DFT results

Task: estimate the PBEsol result for Ru2Si in P-62m (5 GPa).
Answer: volume 13.0 Å³/atom

Q: What does PBE give for Ga5AlN6 in R3?
A: The volume is 11.6 Å³/atom.

Q: What does PBE give for Cu3SbTe4 in R3m (1.5 GPa)?
A: The volume is 27.9 Å³/atom.

Q: What does LDA give for Ti2Pt2GeSi in P-4m2 (+1.5% biaxial strain in the (001) plane)?
A: The volume is 16.8 Å³/atom.

Task: estimate the r2SCAN+D3(BJ) result for W2Ta2Se7Te in Pm.
Answer: volume 21.9 Å³/atom

Task: estimate the MACE-MPA-0 (machine-learned potential) result for Ge3Hf3N8 in P-6.
Answer: volume 14.8 Å³/atom

Q: What does LDA give for CKPTi2 in P4mm?
A: The volume is 20.7 Å³/atom.

Q: What does PBE+U give for Hf4Ni3O12Pb in Pm?
A: The volume is 12.1 Å³/atom.

Task: estimate the PET-OMat-S (machine-learned potential) result for Bi2Mg4Se in P4/mmm.
Answer: volume 29.1 Å³/atom

Q: What does PBEsol give for AlGaInN3 in P3m1 ((0001)-plane biaxial strain: +1.5%)?
A: The volume is 12.6 Å³/atom.

Q: What does rev-vdW-DF2 give for O2PbSn in P4mm?
A: The volume is 19.0 Å³/atom.

Q: What does GFN1-xTB (tight binding) give for AlGa2P3 in P3m1 ((11-20)-plane biaxial strain: +1%)?
A: The volume is 22.4 Å³/atom.

Task: estimate the PET-OMAD-S (machine-learned potential) result for Al2LaO6Y in Imm2.
Answer: volume 10.6 Å³/atom

Task: estimate the r²SCAN result for dicobalt silicide (Co2Si) in P6_3/mmc (6 GPa).
Answer: volume 10.1 Å³/atom
When Co2Si (Pnma) at ambient pressure is measured, the volume is 10.89 Å³/atom (diffraction).

Task: estimate the WC result for Au4Ga7Al in Amm2.
Answer: volume 19.0 Å³/atom

Q: What does LAK give for lithium indium oxide (LiInO2) in R-3m (-0.75% axial strain in the [0001] direction)?
A: The volume is 11.1 Å³/atom.